{"compound": "FeCoPtPd", "space_group": "Pmmm, #47", "system": "cell parameters taken from FeCoPtNi", "method": "PBEsol", "average nearest-neighbor distance [Å]": 2.543, "average distance from the Pd site to its 12 nearest neighbors [Å]": 2.564}
{"compound": "layered lithium nickelate", "space_group": "R3̄m, #166", "system": "ε_biax = -1.5% in the (0001) plane", "method": "PW91", "magnetic moment per atom [μB/atom]": 0.2}
{"compound": "GeSi5", "space_group": "I-4m2", "method": "PBE0", "calculated energy gap [eV]": 1.8}
{"compound": "rutile germania", "method": "PET-OMat-S (machine-learned potential)", "average volume per atom [Å³ per atom]": 10, "measured": "volume = 9.20 Å³/atom (diffraction)"}
{"compound": "AlB2-type tantalum diboride", "space_group": "P6/mmm, #191", "system": "ε_biax = +1.5% in the (0001) plane", "method": "PBEsol", "calculated energy gap [eV]": 0.0, "measured": "unstrained TaB2 (P6/mmm): band gap = 0 eV (metallic, no gap)"}
{"compound": "VMo₃SeTe₇", "system": "two-dimensional crystal", "method": "PBEsol", "D(E) averaged from about 0.2 eV below to about 0.2 eV above E_F [states/eV per atom]": 0.360}
{"compound": "Sc5InN6", "space_group": "C2/m", "method": "r²SCAN", "average volume per atom [Å³ per atom]": 12}
{"compound": "OsRuB4", "space_group": "Pmm2", "system": "+2% biaxial strain in the (001) plane", "method": "PBEsol", "maximum first-shell Ru–neighbour separation r_max [Å]": 2.267, "out-of-plane strain ε_⊥ for the (001) orientation [%]": -0.783}
{"compound": "MoSn₃S₈", "space_group": "R3̄m, #166", "method": "MACE-MPA-0 (machine-learned potential)", "c44 [GPa]": 17.24, "Voigt-Reuss-Hill Poisson ratio ν_VRH": 0.235, "polycrystalline longitudinal elastic wave velocity v_l [km s⁻¹]": 3.875, "v_t (polycrystal) [km s⁻¹]": 2.281, "elastic Debye temperature θ_D [K]": 263.5}
{"compound": "beta-copper(II) pyrophosphate", "method": "PBEsol", "D(E) averaged from about 0.4 eV below to about 0.4 eV above E_F [states/eV per atom]": 0.206, "electron spin polarization in an energy window around E_F [%]": -9.18, "maximum site-projected spin moment [Bohr magnetons]": 0.576}
{"compound": "Al₃TaO₇", "space_group": "Cmmm, #65", "method": "PBE", "electron effective mass m* [m_0]": 0.34}
{"compound": "CrPb", "space_group": "P6₃/mmc, #194", "method": "LDA", "remark": "not the ground state", "D(E) averaged from about 0.2 eV below to about 0.2 eV above E_F [states/eV per atom]": 0.796, "average Fermi velocity [10⁵ m/s]": 4.421, "electron spin polarization in an energy window around E_F [%]": -9.89, "maximum site-projected spin moment [Bohr magnetons]": 3.715}